First-principles data

Q: What does SG4 give for InHBr2 [I4/mcm] (remark: doubtful: it relaxed to a cell whose proportions differ from the given one's by over 8%)?
A: The B_0 is 16 GPa.

When LaFeO3 (Pnma) is measured, the volume is 12.10 Å³/atom (50 K, diffraction).
Task: estimate the SevenNet-l3i5 (machine-learned potential) result for LaFeO3 [Imma].
Answer: atomic volume 13 Å³ per atom

Q: What does PET-OMat-S+D3(BJ) (machine-learned potential) give for YLiI₄ [P1̄, no. 2]?
A: The B_0 is 16 GPa.

Q: What does PBEsol give for AgPbTeF [P4/nmm, no. 129]?
A: The formation enthalpy is -1.0 eV per atom.

Task: estimate the BEEF-vdW result for LiLa2NbO6 [R3] (remark: doubtful).
Answer: m_e* 2.47 m0

Task: estimate the PET-MAD-S 1.6 (machine-learned potential) result for Zr3W3Ir2 [Pmm2].
Answer: G_VRH 91.07 GPa, modulus of elasticity (Hill average) 235.6 GPa, Poisson's ratio (Hill) 0.294, longitudinal acoustic velocity (polycrystalline average) 4.639 km/s, v_t (polycrystal) 2.507 km/s and Debye temperature from elastic wave velocities 321.9 K

Q: What does vdW-DF give for Hf₃S₂Se₂Te₂ [P3m1, no. 156]?
A: The density of states within about 0.2 eV of the Fermi energy is 0.159 states/eV per atom.

Q: What does MACE-MPA-0 (machine-learned potential) give for Ca5CrSe6 [C2/m]?
A: The B_0 is 50 GPa.

Task: estimate the r²SCAN result for GaTl₂Zr [I4/mmm, no. 139].
Answer: atomic volume 22 Å³ per atom

Q: What does rev-vdW-DF2 give for Ge₃SnC₆ [R3m, no. 160]?
A: The density of states within about 0.2 eV of the Fermi energy is 0.127 states/eV per atom.

Q: What does LDA give for C₃H₅N₃O₈ [Cmc2₁, no. 36] (remark: doubtful)?
A: The directional harmonic mean hole mass ⟨1/m_h*⟩⁻¹ is 7.526 m0.

Task: estimate the vdW-DF3-opt1 result for Sn₂K₂O₅ [C2/m, no. 12].
Answer: calculated band gap E_g 1.3 eV